{"formula": "Sc2Al", "sg": "No. 194", "xc": "DFT-PBEsol", "volume [Å³ per atom]": 20.7}
{"formula": "ZrTiO4", "sg": "P-4m2", "case": "at 12 GPa", "xc": "PBE+U", "calculated smallest direct gap [eV]": 2.960, "measured": "ZrTiO4 (alloy, Pbcn) at ambient pressure: band gap = 3.65 eV (diffuse reflectance at room temperature)"}
{"formula": "NaAuTe", "sg": "P4/nmm", "xc": "PET-OMAD-S (machine-learned potential)", "formation energy [eV per atom]": -0.38}
{"formula": "AgAlPt3O8", "sg": "No. 160", "case": "under biaxial strain of +1% in the (0001) plane", "xc": "MACE-MPA-0+D3(BJ) (machine-learned potential)", "volume [Å³ per atom]": 12.0}
{"formula": "WMoSe4", "case": "sheet", "xc": "DFT-PBE", "ionization energy [eV]": 5.23}
{"formula": "In4Cl3Br", "sg": "No. 123", "case": "pressure: 3 GPa", "xc": "DFT-PBEsol", "hole mass (harmonic mean over directions) [m_e]": 0.105}
{"formula": "GdTeF", "sg": "No. 62", "xc": "PBE+U", "volume [Å³ per atom]": 26.4}
{"formula": "SrPbHf2O6", "sg": "No. 25", "case": "under biaxial strain of -3% in the (001) plane", "xc": "MACE-MPA-0 (machine-learned potential)", "energy relative to the unstrained cell [meV/atom]": 22.08, "mean in-plane stress, positive in tension [GPa]": -7.316}